GeSi<sub>3</sub> (space group Cmcm), under uniaxial strain of +1.5% in the [001] direction / r²SCAN / theoretical band-gap energy: 0.61 eV
HfTi<sub>3</sub>Si<sub>4</sub> (space group Pmn2<sub>1</sub>), (001) biaxial strain, ε = -0.5% / PET-MAD-S 1.6 (machine-learned potential) / energy relative to the unstrained structure: 0.730 meV/atom / mean in-plane stress σ<sub>∥</sub> (positive = tensile): -1.539 GPa
CdTe (space group Fm-3m), same cell size and shape as YbTe / PW91+SOC / density of states within about 0.2 eV of the Fermi energy: 0.523 states/eV per atom / mean carrier speed at the Fermi energy: 4.302 10⁵ m/s
ZrSi (space group Cmmm) / GGA-PBEsol / average volume per atom: 17.5 A^3/atom [measured: ZrSi (Cmcm): volume = 17.49 Å³/atom (diffraction)]
Co<sub>3</sub>PdSi<sub>4</sub> (space group R3) / r2SCAN+rVV10 / E<sub>form</sub>: -0.40 eV per atom
Ag2AuSn (space group P3m1) / LDA / mean carrier speed at the Fermi energy: 10.01 10⁵ m/s
ZrPtS<sub>4</sub> (space group P2/m), under uniaxial strain of -1.5% in the [010] direction / LDA / theoretical minimum direct energy gap: 0.687 eV
GeSi2N4 (space group Pm), -2% uniaxial strain along [001] / AM05 / theoretical minimum direct energy gap: 3.536 eV
SnO<sub>2</sub> (space group P6<sub>2</sub>22) / r²SCAN (remark: doubtful) / average volume per atom: 22.7 A^3/atom [measured: SnO2 (P42/mnm): volume = 11.91 Å³/atom (diffraction)]
CoPt2NiSi2 (space group R3m), at 3 GPa / GGA-PBEsol / density of states within about 0.2 eV of the Fermi energy: 0.653 states/eV per atom
GaTe, 2D sheet, in-plane ε<sub>xx</sub> = ε<sub>yy</sub> = -1.2% / LDA / electron affinity (EA): 3.93 eV
Ga<sub>4</sub>PAs<sub>3</sub> (space group Pmm2) / GGA-PBEsol / E<sub>form</sub>: -0.33 eV per atom
InAl<sub>5</sub>As<sub>6</sub> (space group P3m1) / rev-vdW-DF2 / E<sub>form</sub>: -0.45 eV per atom
trippkeite (CuAs<sub>2</sub>O<sub>4</sub>) / r²SCAN / largest local spin magnetic moment μ<sub>spin</sub>: 0.670 μB
Ga<sub>2</sub>AlN<sub>3</sub> (space group P6<sub>3</sub>mc), [0001], [11-20] shear strain component = +3.38% / GW (G0W0@PBE) / theoretical band-gap energy: 3.77 eV [measured: Ga2AlN3 (alloy, P63mc): band gap = 4.09 eV (film, photoluminescence peak)]
Sc<sub>2</sub>Ge<sub>2</sub>Se<sub>2</sub>S<sub>3</sub> (space group P3m1), (0001) biaxial strain, ε = +1% / LDA / theoretical minimum direct energy gap: 0.677 eV